Calculated properties

1. CuAu-ordered copper indium disulfide in P-4m2, tetragonal: GW (G0W0@HSE06) calculated bandgap 1.00 eV; vs expt.: CuInS2 (chalcopyrite, I-42d): band gap 1.5 eV (298 K)
2. Mg4Pd3Cu in Fmmm: DFT (r2SCAN) calculated bandgap 0.00 eV
3. A15 InNb3, uniaxial strain ε = +1.5% along [110]: HSEsol calculated bandgap 0.00 eV; vs expt.: unstrained InNb3 (Pm-3n): band gap 0 eV (a metal, no gap)
4. HNaSn in P21/m, monoclinic: AM05 calculated bandgap 0.00 eV
5. RbZnSeH in R-3m: hybrid DFT (HSE06) calculated bandgap 2.93 eV
6. C9H7N3OS in P-1: HSE06+D3 calculated bandgap 3.19 eV
7. hcp elemental ruthenium in P63/mmc, hexagonal, (0001) in-plane biaxial strain of -1.6%: MS-PBEl calculated bandgap 0.00 eV; vs expt.: unstrained Ru (hexagonal, P63/mmc): band gap 0 eV (a metal, no gap)
8. Cu2FePd8 in C2/m, monoclinic, (001) in-plane biaxial strain of +2%: HISS calculated bandgap 0.00 eV